Simulation summary

At the PET-OMat-S (machine-learned potential) level, Fe3CoNi2 [C2/m] (-1% uniaxial strain along [001]) shows a volume of 11 Å³/atom. At the PBE+D3(BJ) level, AuGaS2 [P3m1] shows a volume of 21 Å³/atom. According to GGA-PBEsol, ZrHfAl4C5 [R3m, #160] (+3% isotropic strain within the (0001) plane) has a volume of 12 Å³/atom. At the SevenNet-l3i5 (machine-learned potential) level, L10 IrMn [P4/mmm] (-2.4% biaxial strain in the (110) plane) shows a volume of 13 Å³/atom. As measured, unstrained IrMn (P4/mmm) has a volume of 13.53 Å³/atom (diffraction).